## ordered Ga2Sn0.5Si0.5O5 (space group Amm2, #38), point defect N_O (site 2 of 6), 10% N
LDA results
total spin magnetic moment of the cell: 1 μ_B
largest single-site spin moment (m_max): 0.280 μ_B

## ordered Sc0.5Al0.5BN2 (space group P3m1, #156)
PBEsol results
remark: doubtful: the cell and its end members may not have kept one structure
AlBN2–ScBN2 mixing energy (P3m1 endmembers as reference): 21.74 meV/atom

## K5Ba2Sb3 (space group I4/mmm, #139), (100) surface, 11.6 Å film
r2SCAN+D3(BJ)-ATM results
remark: doubtful: it includes the strain energy of another functional's geometry
surface energy: 0.39 J/m2

## BaHfO2 (space group R3m), (11-20) surface, 5.5 Å film
LDA results
ionization energy: 1.86 eV

## MnPd2Li (space group Fm-3m, #225), neutral point defect V_Li, 32-atom cell
WC results
remark: doubtful
total spin magnetic moment of the cell: 35.65 μ_B

## alpha-quartz SiO2, point defect B_Si, 1 in 9
LDA results
theoretical maximum bandgap in the neighbourhood of the Fermi energy: 5.290 eV
theoretical HOMO-LUMO energy gap ΔE_HL: 0.000 eV
lab value: undoped SiO2 (quartz, P3121): band gap = 9.0 eV (approximate)

## LaScAl2O6 (space group Imm2, #44)
r2SCAN results
lattice parameter a: 5.300 Å
b lattice parameter: 7.414 Å
c-axis length: 5.227 Å
mass per unit volume: 5.398 g/cm^3
average nearest-neighbor distance: 1.961 Å
minimum interatomic distance: 1.872 Å

## VNbO5 (space group Pmc21)
PBE results
remark: doubtful
harmonic mean of the directional hole effective masses: 3.685 m_0

## V5B2Pb (space group I4/mcm, #140)
PBEsol results
theoretical bandgap energy: 0.00 eV

## Ba2LaNbO6 (space group C2/m)
SevenNet-l3i5+D3(BJ) (machine-learned potential) results
V/N: 16.4 Å³ per atom
lab value: volume = 16.10 Å³/atom (diffraction)

## ordered Zr0.5Ti0.5Si, (100) surface slab, about 7 Å thick (on the ordered crystal's own axes)
r2SCAN results
work function: 3.72 eV

## InN (space group F-43m), (110) surface, 14.3 Å film
RPBE results
CBM depth below vacuum: 4.70 eV
lab value: InN (P63mc): electron affinity = 5.8 eV